Simulation summary

According to DFT-HSE06, orthorhombic MgCu₂SnTe₄ (space group No. 38) (remark: doubtful: it includes the strain energy of another functional's geometry) has a formation energy from the elements of -0.4 eV/atom.

At the DFT (LDA) level, tetragonal Sc₂MnAuC (space group No. 123) (remark: not the ground state; doubtful; without LO-TO splitting) shows a highest optical phonon frequency at Γ of 801 cm^-1.

At the DFT-r2SCAN level, trigonal Ag₂CuIn (space group No. 156) (at 12 GPa) (remark: doubtful) shows an electronic DOS in a window of about ±0.2 eV centered on the Fermi energy of 0.236 states/eV per atom and a mean Fermi velocity ⟨vF⟩ of 11.37 10⁵ m/s.

According to DFT-HSE06, orthorhombic scandium disilicide (ScSi₂) (space group No. 63) has an electronic DOS in a window of about ±0.2 eV centered on the Fermi energy of 0.296 states/eV per atom.

According to MACE-MPA-0 (machine-learned potential), CaCoIn (space group Pnma) (at 1 GPa) has an average volume per atom of 21 Å³/atom.

According to DFT-r2SCAN, orthorhombic Sc₃Se₂S (space group No. 71) has an electronic DOS in a window of about ±0.2 eV centered on the Fermi energy of 0.511 states/eV per atom.

According to DFT-r2SCAN, monoclinic Hf₂Ta₃Bi₄ (space group No. 8) has a volumetric mass density of 13.62 g/cc, a ⟨dNN⟩ of 2.913 Å, an a-axis lattice constant of 14.98 Å, a cell parameter along the b axis of 3.714 Å, a c-axis length of 10.50 Å and a β angle of the conventional unit cell of 133.6 °.

At the DFT-PBEsol level, tetragonal CrCo₈ (space group No. 139) (+0.8% uniaxial strain along [100]) (remark: doubtful) shows an electronic DOS in a window of about ±0.2 eV centered on the Fermi energy of 1.252 states/eV per atom, a spin polarization ratio near the Fermi energy of -56.43 %, a maximum site-projected spin moment of 1.618 Bohr magnetons, a strain energy per atom of 0.635 meV/atom and an axial stress under uniaxial loading (tensile positive) of 2.567 GPa.

According to WC, tetragonal Co₂TaSi₂ (space group No. 139) (remark: doubtful: the average over energy may be far from the value at the Fermi level itself, and can even change the other way) has an electronic DOS in a window of about ±0.2 eV centered on the Fermi energy of 0.471 states/eV per atom.

According to PBE+U, tetragonal Gd₂Ni₇AlP₃ (space group No. 119) has a formation energy from the elements of -0.8 eV/atom.

Experiment gives C2H6O6 (P21/c) at ambient pressure a highest zone-centre phonon of 3498 cm⁻¹ (295 K, polarized infrared reflectance). At the r2SCAN+D3(BJ) level, monoclinic C₂H₆O₆ (space group No. 14) (at 1.5 GPa) (remark: without LO-TO splitting) shows a highest optical phonon frequency at Γ of 3167 cm^-1.

According to DFT-PBEsol, hexagonal cobalt monoboride (CoB) (space group No. 194) (remark: without LO-TO splitting) has a highest optical phonon frequency at Γ of 768 cm^-1.

According to DFT-PBEsol, tetragonal Ba₂SrTlO (space group No. 123) has a lowest zone-centre optic mode frequency (negative when imaginary) of 46.92 cm^-1.

At the GFN1-xTB (tight binding) level, monoclinic WTiS₄ (space group No. 8) (remark: doubtful: it relaxed to a cell whose proportions differ from the given one's by over 8%) shows a lowest zone-centre optic mode frequency (negative when imaginary) of 113.2 cm^-1.

According to MGGAC, orthorhombic CaZn₂O₃ (space group No. 71) has a hole effective mass (harmonic mean over directions) of 1.166 m0.

Experiment gives AgInS2 (I-42d) a volume of 24.16 Å³/atom (diffraction). At the DFT-HSE06 level, tetragonal silver indium sulfide shows an average volume per atom of 25 Å³/atom.

At the DFT-r2SCAN level, tetragonal ordered PbS₀.₅Se₀.₅ (space group No. 123) shows a total energy with respect to the Pmn21 structure of 2.16 meV/atom.

At the DFT-r2SCAN level, Cs2MgSnS4 (space group I-42m) shows a Hill-averaged shear modulus GH of 13.18 GPa, a modulus of elasticity (Hill average) of 33.45 GPa, a c11 of 43.08 GPa, a c12 of 9.28 GPa and a c13 of 7.00 GPa.

According to DFT-PBEsol, orthorhombic Sc₂Zn₅Pb (space group No. 38) has a formation energy from the elements of -0.2 eV/atom.

Experimentally, unstrained Ca3NiMnO6 (R-3c) has an ordered moment of 2.2 μB (for Mn, neutron powder diffraction). At the DFT-r2SCAN level, rhombohedral Ca₃NiMnO₆ (space group No. 167) (-1.2% biaxial strain in the (11-20) plane) (remark: not the ground state) shows a maximum site-projected spin moment of 2.743 Bohr magnetons, a median of the energy distribution of optical transitions of 6.989 eV, a strain energy per atom of 3.278 meV/atom and a direction-averaged in-plane stress σip (positive for tension) of -3.617 GPa.

According to DFT-PBEsol, cubic Ti₆Ga₂N (space group No. 225) has an electronic DOS in a window of about ±0.2 eV centered on the Fermi energy of 1.343 states/eV per atom.

At the DFT-PBEsol level, rhombohedral BeZn₄S₃Se₂ (space group No. 160) shows a formation energy from the elements of -0.8 eV/atom.

According to M06, triclinic Rb₂Sb₂TeSe₃ (space group No. 1) has a calculated VBM–CBM gap of 2.5 eV.

According to DFT (LDA), triclinic C₂F₆Hg₂O₆S₂ (space group No. 2) (at 1.5 GPa) has a hole effective mass (harmonic mean over directions) of 4.462 m0.

At the PET-OMat-S (machine-learned potential) level, Mo4Nb (space group I4/m) (remark: without LO-TO splitting) shows a highest optical phonon frequency at Γ of 257 cm^-1.

At the GLLB-SC level, orthorhombic laughing gas (N₂O) (space group No. 62) shows a calculated VBM–CBM gap of 9.0 eV.

According to DFT-HSE06, rhombohedral La₂CoCrO₆ (space group No. 148) has a net magnetization of 0.3 μB per atom.

According to DFT-HSE06, hexagonal LuFeSi (space group No. 189) (remark: doubtful: the cell isn't fully relaxed) has a calculated VBM–CBM gap of 0.0 eV.

At the rev-vdW-DF2 level, La2Sc2HfZrPt4 (space group C222) shows a formation energy from the elements of -1.0 eV/atom.

At the rev-vdW-DF2 level, HfSnTe4 (space group P-3m1) (at 4 GPa) shows an electronic DOS in a window of about ±0.4 eV centered on the Fermi energy of 0.432 states/eV per atom.

At the r2SCAN+D3(BJ)-ATM level, monoclinic C₇H₈Cl₂O₄ (space group No. 5) (remark: doubtful) shows a hole effective mass (harmonic mean over directions) of 8.241 m0.

At the r2SCAN+D3(BJ) level, beta-InSe (space group P63/mmc) (+2% biaxial strain in the (0001) plane, other dimensions held) shows a lowest zone-centre optic mode frequency (negative when imaginary) of 14.87 cm^-1.